| formula | space group | system | theory | remark | result | experimental value |
|---|---|---|---|---|---|---|
| Sc4GaAl2N7 | Cm | - | TASK | - | calculated largest gap near E_F 1.592 eV; calculated HOMO-LUMO gap 1.592 eV | - |
| hexagonal LaPO₄ | - | - | DD-r²SCANH | - | calculated largest gap near E_F 9.084 eV; calculated HOMO-LUMO gap 9.084 eV | LaPO4 (P21/c): optical gap 8.0 eV (host exciton creation energy near 10 K) |
| monoclinic HfTi₂O₆ | Cm, no. 8 | Va_{Ti} (q = 0) (site 1 of 2), 36-atom supercell | DD-RSH-CAM | doubtful | calculated largest gap near E_F 2.808 eV | - |
| monoclinic ordered Sn₀.₅Si₂.₅N₄ | Pm, no. 6 | - | GFN1-xTB (tight binding) | - | calculated largest gap near E_F 1.632 eV; calculated HOMO-LUMO gap 1.632 eV | - |